Computed values

In the lab, SrNbO3 (Pnma) shows a volume of 13.07 Å³/atom (diffraction). Calculations on cubic perovskite SrNbO₃ (space group Pm-3m) with DFT-PBE yield an atomic volume of 13.3 Å^3/atom.
Calculations on HgMnSSe (space group P3m1) with WC (remark: not the ground state) yield an E_f of -0.32 eV atom⁻¹.
Calculations on In₂GaAlO₆ (space group P-6m2) ((0001) biaxial strain, ε = -0.5%) with PBE0@PBE yield a computed band gap of 3.92 eV.
Measurements on GaP (F-43m) find a bulk modulus of 88 GPa (293 K). With DFT-PBE, we obtain for wurtzite GaP an incompressibility of 76 GPa.